1. Sn5GeSi4 (space group Cm): GGA-PBEsol lattice constant a 7.302 Å, lattice parameter b 4.216 Å, unit-cell parameter c 17.76 Å
2. NaNbO3 (space group R3c): GGA-PBE lattice constant a 5.534 Å, unit-cell parameter c 13.90 Å [experimental value: a = 5.486, c = 13.73 Å (84 K, diffraction)]
3. InGaAlAs3 (space group Imm2): GGA-PBE lattice constant a 4.158 Å, lattice parameter b 4.164 Å, unit-cell parameter c 17.68 Å
4. hexagonal cadmium telluride, under -3% of biaxial strain in the (0001) plane: GGA-PBE lattice constant a 4.535 Å, unit-cell parameter c 7.838 Å [experimental value: unstrained CdTe (wurtzite, P63mc): a = 4.58, c = 7.5 Å]
5. Mg2Zn4S3Se3 (space group P3m1), Al substituting for Zn (site 2 of 4), 1 in 12: r²SCAN lattice constant a 3.984 Å, unit-cell parameter c 19.59 Å, mean distance between the dopant and its 4 nearest neighbours 2.346 Å, ΔV/V (per-atom volumes) 1.183 %
6. K2Se (space group I4/mmm), under +1.5% of biaxial strain in the (001) plane: GGA-PBEsol lattice constant a 5.468 Å, unit-cell parameter c 7.541 Å
7. Cr3Fe3Ir2 (space group P-6m2), nickel dopant on an iron site, 1 in 9: LDA lattice constant a 5.084 Å, unit-cell parameter c 4.015 Å, mean distance between the dopant and its 12 nearest neighbours 2.519 Å, ΔV/V (per-atom volumes) 0.077 %
8. Zr2Sn2S5Se3 (space group Cm): r²SCAN lattice constant a 12.99 Å, lattice parameter b 7.573 Å, unit-cell parameter c 7.402 Å
9. rock-salt lead telluride (space group Fm-3m), bismuth dopant on a tellurium site, 1 in 16: GGA-PBEsol lattice constant a 6.437 Å, mean distance between the dopant and its 6 nearest neighbours 3.199 Å, ΔV/V (per-atom volumes) -0.389 %
10. tungsten digermanide (space group I4/mmm), aluminum dopant on a germanium site, 1 in 18: r²SCAN lattice constant a 3.320 Å, unit-cell parameter c 8.188 Å, mean distance between the dopant and its 10 nearest neighbours 2.718 Å, ΔV/V (per-atom volumes) -0.181 %
11. GaBNSb (space group R3m): rev-vdW-DF2 lattice constant a 3.495 Å, unit-cell parameter c 17.47 Å
12. Cu5ZnS4Te2 (space group P3m1), bismuth dopant on a tellurium site (5-fold site), 1 in 6: GGA-PBE lattice constant a 3.846 Å, unit-cell parameter c 19.64 Å, mean distance between the dopant and its 5 nearest neighbours 2.724 Å, ΔV/V (per-atom volumes) -0.413 %
13. Ge3Si3N8 (space group P-6), indium dopant on a silicon site, 1 in 6: GGA-PBEsol lattice constant a 7.973 Å, unit-cell parameter c 3.041 Å, mean distance between the dopant and its 4 nearest neighbours 2.031 Å, ΔV/V (per-atom volumes) 4.956 %
14. GaBAs2 (space group P-4m2), carbon dopant on a boron site, 1 in 8: GGA-PBE lattice constant a 3.707 Å, unit-cell parameter c 5.433 Å, mean distance between the dopant and its 4 nearest neighbours 2.174 Å, ΔV/V (per-atom volumes) 0.343 %
15. Pt4Se5Te3 (space group P3m1), bismuth dopant on a selenium site (site 3 of 5), 6.67% Bi: r2SCAN+D3(BJ) lattice constant a 3.884 Å, unit-cell parameter c 20.49 Å, mean distance between the dopant and its 3 nearest neighbours 2.737 Å, ΔV/V (per-atom volumes) 0.507 %
16. SnSi5C6 (space group Pm), phosphorus dopant on a silicon site (site 1 of 5), 1 in 10: GGA-PBEsol lattice constant a 5.473 Å, lattice parameter b 3.147 Å, unit-cell parameter c 7.720 Å, mean distance between the dopant and its 4 nearest neighbours 1.849 Å, ΔV/V (per-atom volumes) -0.938 %
17. InGa3As3Sb (space group Cm): GGA-PBEsol lattice constant a 13.78 Å, lattice parameter b 4.161 Å, unit-cell parameter c 7.211 Å, ρ 5.465 g/cc, mean nearest-neighbour (NN) spacing 2.497 Å, angle β between the conventional lattice vectors a and c 99.82 °
18. NiTeSe (space group P3m1): r²SCAN lattice constant a 3.715 Å, unit-cell parameter c 5.180 Å, ρ 7.116 g/cc, mean nearest-neighbour (NN) spacing 2.471 Å, shortest interatomic distance d_min 2.438 Å [experimental value: NiTeSe (kitkaite, hexagonal, P-3m1): density = 7.19 g/cm³]
19. Sn2GeSiO8 (space group I-4), chlorine dopant on an oxygen site (next to 1 Ge), 6.25% Cl: GGA-PBEsol lattice constant a 4.883 Å, unit-cell parameter c 11.11 Å, average distance from the dopant site to its nearest neighbor 2.391 Å, ΔV/V (per-atom volumes) 9.129 %
20. monoclinic indium germanate: GGA-PBE lattice constant a 6.765 Å, lattice parameter b 8.972 Å, unit-cell parameter c 5.009 Å, ρ 5.448 g/cc, mean nearest-neighbour (NN) spacing 1.838 Å, angle β between the conventional lattice vectors a and c 102.5 ° [experimental value: a = 6.647, b = 8.773, c = 4.918 Å (300 K, X-ray diffraction, on the paper's own axes)]
21. hafnium carbide (space group P63mc), nitrogen dopant on a carbon site (5-fold site), 1 in 16: GGA-PBEsol lattice constant a 3.775 Å, unit-cell parameter c 9.338 Å, mean distance between the dopant and its 5 nearest neighbours 2.242 Å, ΔV/V (per-atom volumes) 1.385 %
22. cubic indium oxide: GGA-PBEsol lattice constant a 10.16 Å [experimental value: a = 10.117 Å (cubic bixbyite)]
23. E-phase TiNiSi: GGA-PBEsol lattice constant a 6.092 Å, lattice parameter b 3.624 Å, unit-cell parameter c 6.953 Å, ρ 5.825 g/cc, mean nearest-neighbour (NN) spacing 2.375 Å, shortest interatomic distance d_min 2.283 Å [experimental value: a = 6.139 Å (powder, Guinier X-ray diffraction, on the paper's own axes)]
24. CuSrH3 (space group Pm-3m), platinum dopant on a copper site, 1 in 8: GGA-PBEsol lattice constant a 3.734 Å, mean distance between the dopant and its 6 nearest neighbours 1.890 Å, ΔV/V (per-atom volumes) 2.251 %